First-principles data

[r²SCAN] BaYTl2 (Fm-3m), no spin: D_calc = 8.04 g/cm^3, density of states at the Fermi energy = 0.763 per eV per atom
[r²SCAN] tetragonal FePt2Ti (I4/mmm): enthalpy of formation = -0.78 eV per atom
[r²SCAN] rhombohedral Fe3MnZr2 (R-3m): net magnetic moment μ = 1.18 μB/atom
[rev-vdW-DF2] trigonal PtS2Th (P3m1): net magnetic moment μ = 0.00 μB/atom
[r²SCAN+U] monoclinic Ni4O9P2 (P2_1/c): V/N = 10.4 Å^3/atom
[r²SCAN+rVV10] monoclinic Cd2Hg2S3Te (C2): elastic shear modulus = 14 GPa, Young's modulus E = 39 GPa
[r²SCAN] Ca3Cd (Pnma), no spin: enthalpy of formation = -0.19 eV per atom
[r²SCAN] (001)-oriented tetragonal Pd2Ti3 surface (P4/mmm): E_surf = 1.88 J m-2
[r²SCAN] rhombohedral Co3S2Sn2 (R-3m) (remark: the magnetic order is undecided): largest site-resolved magnetic moment = 0.44 μB, volume magnetization μ0M = 0.11 T, abs((N_↑ − N_↓)/(N_↑ + N_↓)) at EF = 100 %, FM stabilisation energy against the most favourable competing order = 4 meV per magnetic atom [measured: ordered moment = 0.269 μB (rhombohedral shandite-type kagome, for Co, 2 K, neutron powder diffraction), saturation moment per atom = 0.1412 μB (single crystal, 50 K, saturation magnetisation from M-H loop)]
[r²SCAN+rVV10] (100)-oriented tetragonal As4Ca3U surface (I4/mmm): ionization energy = 4.34 eV
[HSE06] orthorhombic CaCl10Sr4 (Immm): calculated bandgap = 6.61 eV
[derived from the RPA on formation and cohesion (on r²SCAN's orbitals)] wolframite-type scandium tantalate: random-phase approximation (RPA) formation energy E_f normalized per O atom = -5.17 eV
[r²SCAN] orthorhombic Ag2F4Ni (Pbam): largest site-resolved magnetic moment = 1.70 μB, volume magnetization μ0M = 0.00 T, FM stabilisation energy against the most favourable competing order = -1 meV per magnetic atom
[r²SCAN+U] triclinic Cu2F12Ra2V (P-1): compression modulus = 56 GPa
[r²SCAN+rVV10] (0001)-oriented rhombohedral LiScSe2 surface (R-3m) (remark: may be polar): E_surf = 1.22 J m-2
[AFQMC on cohesion (with the RPA's size correction)] orthorhombic AlIn2N3 (Cmc2_1): cohesive energy from auxiliary-field quantum Monte Carlo = 4.51 eV per atom, proportion of the cohesion energy arising from correlation effects = 48 %
[r²SCAN] trigonal Ir12Si7Y2 (P-3): V/N = 15.0 Å^3/atom
[AFQMC on cohesion (with the RPA's size correction)] tetragonal Al2SeSi (I-42d): cohesive energy from auxiliary-field quantum Monte Carlo = 4.024 eV per atom, proportion of the cohesion energy arising from correlation effects = 37 %
[r²SCAN+rVV10] (010)-oriented monoclinic AsNaS2 surface (P2_1/c): E_surf = 0.23 J m-2
[r²SCAN] LaPt6B2 (P6/mmm): net magnetic moment μ = 0.00 μB/atom
[r²SCAN] (100)-oriented orthorhombic MnOs surface (Pmma): E_surf = 2.45 J m-2
[r²SCAN] tetragonal HgSe4SnTl2 (I-42m): net magnetic moment μ = 0.00 μB/atom
[r²SCAN] orthorhombic AsFeTi (Pnma): D_calc = 7.00 g/cm^3, energy above the convex hull of competing phases = 38 meV atom⁻¹, energy of cohesion = 4.74 eV per atom, density of states at the Fermi energy = 0.50 per eV per atom
[r²SCAN] monoclinic B2Pt5 (C2/c): enthalpy of formation = -0.22 eV per atom
[r²SCAN] monoclinic Be2GeN4Si (Pc): D_calc = 4.14 g/cm^3, energy above the convex hull of competing phases = 3 meV atom⁻¹, energy of cohesion = 5.49 eV per atom
[r²SCAN] BaNd2Mn2O7 (I4/mmm): enthalpy of formation = -2.97 eV per atom
[PBEsol+DMFT at 600 K with a fixed double counting, paramagnetic] tetragonal Co4Fe5 (I4/mmm), double counting: fixed, bands: pbesol, kelvin: 600: PM-state E_gap (DMFT) = 0.0 eV, largest dynamically screened local magnetic moment along a single axis in the paramagnetic phase (DMFT) = 2.40 μB, largest equal-time local moment along one axis in DMFT = 2.67 μB
[HSE06] rhombohedral InNbO3 (R-3): calculated minimum vertical gap between the valence and conduction bands = 2.04 eV, calculated electronic band gap Eg with SOC included = 1.52 eV
[r²SCAN+U] NiAsO3 (R3): enthalpy of formation = -1.16 eV per atom
[r²SCAN] rhombohedral AlInO2 (R-3m): V/N = 11.7 Å^3/atom
[r²SCAN] CsCl-type MnNi: V/N = 12.4 Å^3/atom [measured: volume = 13.23 Å³/atom (diffraction)]
[r²SCAN+U] monoclinic CuMnO2: D_calc = 5.39 g/cm^3, energy above the convex hull of competing phases = -28 meV atom⁻¹ [measured: density = 5380 kg/m³ (crednerite)]